DFT results

compound	space group	case	functional	remark	result	measured
4H-SnS2	-	at 6 GPa	rev-vdW-DF2	-	lowest zone-center optical phonon frequency (negative if imaginary) 49.45 cm-1; average lattice thermal conductivity at 300 K 11.88 W m⁻¹ K⁻¹; lattice contribution to the thermal conductivity normal to the c axis at 300 K 15.08 W m⁻¹ K⁻¹; κL along the c axis at 300 K 5.502 W m⁻¹ K⁻¹; lattice thermal conductivity (κxx + κyy + κzz)/3 at 300 K with one isotope per element 12.36 W m⁻¹ K⁻¹	SnS2 (P-3m1): thermal conductivity = 3.45 W/(m K) (nanostructure, 16 nm, in the basal plane, 295 K, microfabricated thermoelectric measurement platform)
BeHg2Cd2S5	Imm2	-	DD-PBE0	-	calculated bandgap 1.46 eV	-
RhAg5	P4/mmm	-	PBEsol	without LO-TO splitting	top zone-centre optical mode 201 cm-1	-
ZrNiCu	I4mm	-	r2SCAN	-	density 8.006 g cm⁻³; average distance from each atom to its closest neighbor 2.645 Å; length of lattice vector a 3.301 Å; lattice constant c 8.124 Å; ⟨dNN⟩ (Zr site, 10-fold coordination) 2.706 Å	-
Mg5NiO6	C2/m	-	PBEsol	-	volume per atom 9.3 Å³ per atom	-
LiTaPtHg	F-43m	-	PET-OMat-S (machine-learned potential)	-	volume per atom 16.3 Å³ per atom	-
Ruddlesden-Popper Ba2ZrO4	I4/mmm	-3% biaxial strain in the (001) plane	HSE06	-	lowest zone-center optical phonon frequency (negative if imaginary) 89.98 cm-1	-
AgSn	P21/m	-	r2SCAN	-	volume per atom 22.0 Å³ per atom	-
ordered Hg0.5Zn0.5Se	I-42d	at 4.5 GPa	LDA	-	volume per atom 23.0 Å³ per atom	-
CuSi	Immm	-	PBEsol	-	lowest zone-center optical phonon frequency (negative if imaginary) 92.32 cm-1	-
ScNiAl2	Cmcm	-	HSE06	-	density of states within about 0.2 eV of the Fermi energy 0.332 states/eV per atom	-
kesterite Cu2ZnSnSe4	I-4	at 3 GPa	PET-OMAD-S (machine-learned potential)	-	volume per atom 21.7 Å³ per atom	Cu2ZnSnSe4 (I-42m) at ambient pressure: volume = 22.93 Å³/atom (diffraction)
MgCdHgZnSe4	Pm	-	GLLB-SC	-	directional harmonic mean hole mass ⟨1/mh*⟩⁻¹ 0.289 m_e	-
Ba2MgB2O6	C2/m	on the lattice of Sr2MgB2O6	HSE06	-	calculated minimum direct band gap 7.177 eV	-
HgScAu2Si2	P-6m2	+4.5% biaxial strain in the (0001) plane	r2SCAN+SOC	-	volume per atom 19.1 Å³ per atom	-
Ge	I4/mmm	-	GFN1-xTB (tight binding)	-	volume per atom 25.5 Å³ per atom	Ge (Fd-3m): volume = 22.63 Å³/atom (298 K, diffraction)
Zn2HfSnO6	R3	-	r2SCAN	-	formation energy per atom -2.25 eV per atom	-
MnPd5	P-62m	-	HSEsol	not the ground state	calculated bandgap 0.00 eV	-
Ti2VCu	P42/mmc	on the lattice of Ti2VAu	PET-MAD-S 1.6 (machine-learned potential)	-	lowest zone-center optical phonon frequency (negative if imaginary) 113.1 cm-1	-
Al2ScPd3	P4/mmm	-	PBEsol	-	volume per atom 15.1 Å³ per atom	-
Mg2Zn3O5	Cm	-	evGW@r2SCAN	-	calculated minimum direct band gap 4.403 eV	Zn0.6Mg0.4O (alloy, wurtzite, P63mc): optical gap = 4.35 eV (film, 298 K, direct-gap plot, excitonic edge, barrier layer, optical transmittance)
Ca2Ni3	P-3m1	-	MS2	-	density of states within about 0.2 eV of the Fermi energy 0.766 states/eV per atom	-
WNbMo4	P-3m1	-	r2SCAN+rVV10	-	density of states within about 0.2 eV of the Fermi energy 0.490 states/eV per atom	-
PbO2	Pnnm	-	HSE06	-	volume per atom 13.9 Å³ per atom	PbO2 (P42/mnm): volume = 13.88 Å³/atom (diffraction)
MgPb2SSe2	P-3m1	-	PBE0	-	calculated bandgap 1.59 eV	-
Rb4PI	R-3m	-	r2SCAN	-	density 2.742 g cm⁻³; average distance from each atom to its closest neighbor 3.429 Å; length of lattice vector a 5.993 Å; lattice constant c 29.20 Å; mean first-shell distance at the Rb site 3.821 Å	-
Ga2AlAsP4	Amm2	-	MS1	-	calculated bandgap 0.00 eV	-
Ba2CuZn	R3m	at 4.5 GPa	SevenNet-l3i5 (machine-learned potential)	doubtful: it relaxed to a cell whose proportions differ from the given one's by over 8%; without LO-TO splitting	top zone-centre optical mode 202 cm-1	-
GaAl3B2As6	P3m1	-	r2SCAN	-	calculated bandgap 0.46 eV	-
CaGa2O4	Cmcm	-	r2SCAN	-	formation energy per atom -2.41 eV per atom	-
Na2InSbIBr5	P1	-	MACE-MPA-0 (machine-learned potential)	-	modulus of rigidity (Hill average) 4.71 GPa; aggregate Young's modulus Y (VRH) 12.77 GPa; highest Γ-point phonon frequency of the simulation cell 158.5 cm-1; mixing enthalpy with respect to R3 Na2InSbI6 and R3 Na2InSbBr6 5.172 meV/atom; Voigt-Reuss-Hill Poisson ratio ν_VRH 0.355; polycrystalline longitudinal sound velocity 2.386 km s⁻¹	-
Fr2LaInI6	Fm-3m	-	HSE06	-	volume per atom 55.2 Å³ per atom	-